formula  symmetry  functional  result  experimental value
(NH4)2PtI6  Fm-3m  r2SCAN meta-GGA  r2SCAN-calculated gap in the absence of spin-orbit effects 0.39 eV  band gap 1.36 eV (cubic vacancy-ordered double perovskite, UV-vis absorption)
Al3CrHf2  P6_3/mmc  r2SCAN with spin–orbit coupling  magneto-crystalline anisotropy energy density K_MCA 4.15 MJ/m³; magnetic anisotropy energy (MAE) 2.7 meV per magnetic atom; μ₀H_K 40 T; dimensionless magnetic hardness (κ) 8.69; upper limit of the energy product 14 kJ/m³; spin-only saturation magnetization μ₀M_s 0.26 T  -